Calculated properties

Q: What does PBEsol give for ordered W$_{0.5}$Mo$_{0.5}$N (P3m1, #156) (uniaxial strain ∥ [0001]: +0.75%)?
A: The volume is 11.5 Å³/atom.

Task: estimate the MACE-MPA-0 (machine-learned potential) result for ordered CdS$_{0.25}$Se$_{0.25}$Te$_{0.5}$ (P3m1, #156).
Answer: volume 32.4 Å³/atom

Q: What does r2SCAN give for WC (P63mc) (-2% biaxial strain in the (0001) plane)?
A: The volume is 12.5 Å³/atom.
In the lab, unstrained WC (P-6m2) shows a volume of 10.32 Å³/atom (diffraction).

Task: estimate the PBE result for Pb$_3$S$_2$Se (P3m1, #156) (pressure: 4 GPa).
Answer: volume 31.5 Å³/atom

Q: What does PBE give for Tl$_2$MnCoBr$_6$ (P$\bar{3}$m1, #164) (biaxially strained by +1.5% in the (0001) plane)?
A: The volume is 31.5 Å³/atom.

Task: estimate the PET-OMat-S (machine-learned potential) result for ordered Al$_{0.8}$In$_{0.2}$N (R$\bar{3}$m, #166).
Answer: volume 9.3 Å³/atom

Q: What does PBE give for VFe$_2$PtSb$_8$ (P2/m, #10)?
A: The volume is 22.1 Å³/atom.

Task: estimate the SevenNet-l3i5 (machine-learned potential) result for La$_2$ScIn$_9$ (P$\bar{3}$m1, #164) (biaxially strained by +1% in the (0001) plane).
Answer: volume 26.4 Å³/atom